orthorhombic Ni5Ga3Ge2 in Cmcm, no. 63 was studied in PBE, where its net magnetization equals 0.00 μB/atom.

cubic SRO was studied in WC (remark: doubtful), where its net magnetization equals 0.32 μB/atom. Measurements on SrRuO3 (orthorhombic) find a saturation moment per atom of 0.28 μB (low temperature).

hexagonal Cr3O2Se in P-6m2, no. 187 (at a pressure of 5 GPa) was studied in PBEsol (remark: doubtful), where its net magnetization equals 1.14 μB/atom.

Within BLYP, orthorhombic MnCoNi2 in Pmmm, no. 47 (ε_[010] = +1.5%, uniaxial) is found to have a net magnetization of 1.52 μB/atom.

Within PBE, hexagonal La2ScFeO6 in P-6m2, no. 187 (same cell size and shape as La2ScAlO6) is found to have a net magnetization of 0.43 μB/atom.

NaFeO2 in C2/m (+1% biaxial strain in the (100) plane) was studied in HSE06, where its net magnetization equals 0.00 μB/atom. Experimentally, unstrained NaFeO2 (R-3m) has a saturation moment per atom of 1.25 μB (in a saturating field, pulsed-field magnetization to 25 T).

Within PBEsol, Sc3V3Tl2C2 in P-4m2 (+1% biaxial strain in the (110) plane) is found to have a net magnetization of 0.29 μB/atom.

Within PBE, tetragonal PdNi6Al in P4/mmm, no. 123 ((001) plane strained biaxially by +1.6%) is found to have a net magnetization of 0.27 μB/atom.

Within HSE06, BaFe2NbO6 in R3 is found to have a net magnetization of 0.10 μB/atom.

CaFeO2 in P4/mmm was studied in LDA, where its net magnetization equals 0.66 μB/atom.

perovskite-type GdRh3B (-3.6% strain along the [001] axis, no transverse cell relaxation) was studied in LDA, where its net magnetization equals 1.40 μB/atom. Experimentally, unstrained GdRh3B (cubic perovskite, Pm-3m) has a saturation moment per atom of 1.374 μB (ceramic, 2 K, isothermal magnetisation).

Within r²SCAN, trigonal CoAuCu in P3m1, no. 156 is found to have a net magnetization of 0.00 μB/atom.

Within r²SCAN, orthorhombic RuMnO4 in Cmmm, no. 65 (remark: doubtful) is found to have a net magnetization of 0.18 μB/atom.

thortveitite-type manganese pyrovanadate (+3% (100) biaxial strain, out-of-plane dimension fixed) was studied in r²SCAN, where its net magnetization equals 0.91 μB/atom.

Within revTPSS, monoclinic CoFe3B4 in Pm, no. 6 is found to have a net magnetization of 0.45 μB/atom.

Within WC, cobalt aluminate spinel (same cell size and shape as CoFe2O4) is found to have a net magnetization of 0.43 μB/atom.

rhombohedral FeCo3S8 in R-3, no. 148 ((0001) plane strained biaxially by +2%) was studied in LDA, where its net magnetization equals 0.24 μB/atom.

cubic chromium monosilicide in F-43m, no. 216 was studied in PBE, where its net magnetization equals 1.01 μB/atom.

In2Mn2N3Cl3 in P-6m2 was studied in PBEsol, where its net magnetization equals 0.69 μB/atom.

O'3-sodium nickel oxide ((001) plane strained biaxially by -1.2%) was studied in PBEsol, where its net magnetization equals 0.25 μB/atom.

Within vdW-DF, monoclinic CrMnP2S6 in C2, no. 5 ((001) plane strained biaxially by +0.5%) is found to have a net magnetization of 0.81 μB/atom.

cubic Pt2MnGa in Fm-3m, no. 225 was studied in PBE, where its net magnetization equals 1.03 μB/atom.

Within PBE, monoclinic Mn2PCl in Cm, no. 8 ((001) plane strained biaxially by +1.2%) is found to have a net magnetization of 0.00 μB/atom.

hexagonal Mn6SnBi in P-6m2, no. 187 ((11-20) plane strained biaxially by -1%) was studied in PBE, where its net magnetization equals 1.27 μB/atom.